Calculated properties

| Crystal | Symmetry | Case | measured | Functional | Remark | Calculated band-gap energy [eV] |
|---|---|---|---|---|---|---|
| ordered AlAs0.5Sb0.5 | R3m | +3% uniaxial strain along [0001] | - | TPSSh | - | 1.08 |
| 1T-niobium diselenide | - | - | NbSe2 (P63/mmc): band gap = 0 eV (a metal, no gap) | HSE06+D3(BJ) | - | 0.00 |
| Cd2HgZnTe3S | Pmm2 | - | - | DD-r2SCANH | - | 1.06 |
| ZrSn2S3Se3 | P3m1 | +0.5% biaxial strain in the (0001) plane | - | rVV10 | - | 0.42 |
| Pb2MgN6C6O6 | R-3 | on the lattice of Ba2MgN6C6O6 | - | LAK | - | 4.18 |
| ZrNi2P2 | I4/mmm | +1% biaxial strain in the (100) plane | - | MS-B86bl | - | 0.00 |
| Ra2LaBiO6 | C2/m | - | - | hybrid DFT (HSE06) | - | 3.49 |
| LiYS2 | P4/mmm | - | - | hybrid DFT (HSE06) | - | 1.27 |
| Li2GaBS4 | I-4 | - | - | optB86b-vdW | - | 3.04 |
| VNi2 | Immm | on the lattice of MoNi2 | - | DFT (r2SCAN) | - | 0.00 |
| Mg5S2SeTe2 | R3m | - | - | hybrid DFT (HSE06) | - | 2.39 |
| WTiSi | Pmmn | on the lattice of WMoSi | - | HISS+SOC | - | 0.00 |
| ordered In0.75Al0.25P | Pmm2 | - | In0.75Al0.25P (alloy, P63mc): band gap = 2.05 eV (nanostructure, 300 K, cathodoluminescence) | hybrid DFT (HSE06) | - | 1.91 |
| Na3In2GaO6 | C2/m | on the lattice of Ag3In2GaO6 | - | DFT (r2SCAN) | - | 1.42 |
| Ca3Ta2O8 | C2/m | - | - | hybrid DFT (HSE06) | - | 5.65 |
| ordered In0.25Al0.75N | P3m1 | - | - | DFT (PBEsol) | - | 1.38 |
| Zn2Ga3ScO8 | R-3m | - | - | B1WC | - | 4.11 |
| AgTaO3 | C2/m | +0.8% biaxial strain in the (010) plane | - | hybrid DFT (HSE06) | - | 3.23 |
| CaCd2O3 | P-3m1 | - | - | hybrid DFT (HSE06) | - | 2.08 |
| Sc3Ni | Immm | - | - | optB88-vdW | - | 0.00 |
| InGaO3 | Cmc21 | +1.5% uniaxial strain along [100] | unstrained InGaO3 (β-Ga2O3 type, C2/m): band gap = 3.3 eV (approximate) | HSE06+D3(BJ) | - | 3.29 |
| ordered Nb0.75Ta0.25 | Fm-3m | - | - | DFT (PBEsol) | - | 0.00 |
| infinite-layer SrCuO2 | - | +1.2% uniaxial strain along [110] | unstrained SrCuO2 (phase not stated): optical gap = 1.8 eV (charge-transfer gap) | hybrid DFT (HSE06) | - | 0.00 |
| NbCoPb | F-43m | on the lattice of NbIrPb | - | hybrid DFT (HSE06) | doubtful: the gap is so narrow that the bands may be crossed or inverted | 0.08 |